Task: estimate the DFT-PBEsol result for Cu2LuO2ScTe2 in P4mm (remark: doubtful).
Answer: static k value 26.8

Task: estimate the DFT-PBEsol result for CaISbSr in R3m.
Answer: static k value 13.4

Task: estimate the DFT-r2SCAN result for As4OsSi4 in P1.
Answer: static k value 17.1

Q: What does DFT-PBEsol give for ordered Zn0.4Cd0.6Se0.4Te0.6 in Imm2 (at 2 GPa) (remark: doubtful)?
A: The static k value is 11.3.

Task: estimate the DFT-PBEsol result for KNa2O4Sb in I-42m (on the lattice of RbNa2SbO4).
Answer: static k value 8.7

Task: estimate the DFT-PBEsol result for Sc2SbAsSe6 in Pm (remark: doubtful).
Answer: static k value 49.8

Task: estimate the DFT-PBEsol result for In2Ga3AlP6 in P3m1 (remark: doubtful).
Answer: static k value 12.5

Q: What does r2SCAN+D3(BJ) give for F3Na3O3W in R3?
A: The static k value is 5.8.

As measured, Sc0.25Al0.75N (alloy, wurtzite, P63mc) has a static permittivity of 22 (film, along c, 300 K, capacitance-voltage).
Task: estimate the r2SCAN+D3(BJ)-ATM result for ordered Sc0.25Al0.75N in R3m (+1.5% biaxial strain in the (0001) plane).
Answer: static k value 9.6

When unstrained AgO3Ta (R3c) is measured, the static permittivity is 150 (powder, dielectric measurement at 1 MHz).
Q: What does DFT-PBEsol give for AgO3Ta in C2/m (-0.8% biaxial strain in the (010) plane)?
A: The static k value is 14.3.

Task: estimate the DFT-PBEsol result for Ba2O6TaTl in Fm-3m.
Answer: static k value 57.5

Q: What does DFT-PBEsol give for NbO4Y in I41/amd?
A: The static k value is 13.1.